With SCAN, we obtain for SrMgZn2Ge2 (space group P-3m1) an electronic density of states near the Fermi level (within about 0.2 eV) of 0.188 states/eV per atom.
Calculations on rock-salt SrO (space group Fm-3m) (+0.8% biaxial strain in the (001) plane) with LDA yield an atomic volume of 16.4 Å3/atom. In experiments on unstrained SrO (Fm-3m), the volume is 17.18 Å³/atom (diffraction).